First-principles data

* RnF2 (space group P63/mmc): HSE06+D3 calculated min. direct gap 4.30 eV, crystallographic density D_x 5.49 g/cc, energy relative to competing phases 29 meV atom⁻¹
* BaLaScTiO₆ (space group R3, #146): HSE06 calculated min. direct gap 4.58 eV
* KYTe₂ (space group R3̄m, #166): HSE06 calculated min. direct gap 3.03 eV, calculated fundamental gap including spin–orbit effects 1.66 eV
* Ga4(O2)F10 (space group C2/m): HSE06 calculated min. direct gap 4.53 eV
* BiCdO₃ (space group R3, #146): r2SCANh calculated min. direct gap 2.41 eV, crystallographic density D_x 8.60 g/cc, energy relative to competing phases 28 meV atom⁻¹
* Ge₂Si (space group P6̄2m, #189): HSE06 calculated min. direct gap 0.83 eV, calculated fundamental gap including spin–orbit effects 0.66 eV, crystallographic density D_x 4.39 g/cc, energy relative to competing phases 25 meV atom⁻¹
* AgCu2HfTa3O11 (space group C2/c): r2SCAN+U calculated min. direct gap 2.76 eV
* Bi2SnTe4 (space group R-3m): HSE06 calculated min. direct gap 0.79 eV
* ZnAlON (space group I4₁md, #109): r2SCANh calculated min. direct gap 3.25 eV, crystallographic density D_x 5.64 g/cc, energy relative to competing phases 215 meV atom⁻¹
* orthorhombic Bi₂SiO₅ (space group Cmc2₁, #36): HSE06 calculated min. direct gap 4.02 eV
* HfTiO4 (space group Cmmm): r2SCAN+U calculated min. direct gap 2.82 eV
* RbMnP (space group P4/nmm, #129): HSE06 calculated min. direct gap 1.94 eV
* CsInO2 (space group Pnma): r2SCAN calculated min. direct gap 2.26 eV
* MgCdGeO₄ (space group P4₁22, #91): HSE06 calculated min. direct gap 3.84 eV, calculated fundamental gap including spin–orbit effects 3.69 eV, crystallographic density D_x 5.70 g/cc, energy relative to competing phases 25 meV atom⁻¹
* MnSiN₂ (space group I4̄2d, #122): HSE06 calculated min. direct gap 3.82 eV
* Ag₂Cr₂O₇ (space group P1̄, #2): HSE06 calculated min. direct gap 2.50 eV
* orthorhombic SrBi₂Ta₂O₉ (space group Cmc2₁, #36): HSE06 calculated min. direct gap 3.81 eV, calculated fundamental gap including spin–orbit effects 3.78 eV, crystallographic density D_x 8.60 g/cc, energy relative to competing phases -12 meV atom⁻¹; vs measured: band gap 3.94 eV (photoconductivity), density 8.785 g/cm³ (orthorhombic layered perovskite, theoretical density from lattice constants)
* ordered Al₂Sn₀.₅Ge₀.₅Sb₂ (space group R3m, #160): HSE06 calculated min. direct gap 0.96 eV
* Na₂SrTa₂Nb₂O₈ (space group Amm2, #38): HSE06 calculated min. direct gap 2.45 eV, crystallographic density D_x 7.47 g/cc, energy relative to competing phases 84 meV atom⁻¹
* ordered InAs₀.₂₅P₀.₇₅ (space group I4̄2m, #121): HSE06 calculated min. direct gap 1.16 eV
* MgGa₂GeN₄ (space group I4̄2m, #121): HSE06 calculated min. direct gap 3.45 eV, crystallographic density D_x 5.27 g/cc, energy relative to competing phases 26 meV atom⁻¹
* ScBO₃ (space group R32, #155): HSE06 calculated min. direct gap 6.46 eV
* ordered In₀.₂₅Al₀.₇₅N (space group Pmn2₁, #31): HSE06 calculated min. direct gap 3.98 eV, calculated fundamental gap including spin–orbit effects 3.98 eV, crystallographic density D_x 4.56 g/cc, energy relative to competing phases 41 meV atom⁻¹
* chalcopyrite-type CuPN₂: HSE06 calculated min. direct gap 3.72 eV, crystallographic density D_x 5.30 g/cc, energy relative to competing phases -13 meV atom⁻¹
* ZnCoSe₂ (space group P4̄m2, #115): HSE06 calculated min. direct gap 3.18 eV, calculated fundamental gap including spin–orbit effects 3.10 eV
* ZnBe₄Te₅ (space group R3m, #160): HSE06 calculated min. direct gap 3.15 eV
* HgZnSn2P4 (space group I-4): HSE06 calculated min. direct gap 1.03 eV
* anatase-type SnO2 (space group I41/amd): HSE06 calculated min. direct gap 3.86 eV; vs measured: SnO2 (rutile, P42/mnm): band gap 3.8 eV (powder, UV-vis-NIR diffuse reflectance)
* K₂BaBeI₄Br₂ (space group Cmc2₁, #36): HSE06 calculated min. direct gap 5.13 eV, calculated fundamental gap including spin–orbit effects 4.91 eV
* Cd₂AsI (space group I4̄2d, #122): HSE06 calculated min. direct gap 1.49 eV, calculated fundamental gap including spin–orbit effects 1.32 eV
* Ba3YRuO6 (space group R-3c): HSE06 calculated min. direct gap 1.91 eV
* DyBO3 (space group R-3c): HSE06 (remark: 4f levels left out) calculated min. direct gap 7.09 eV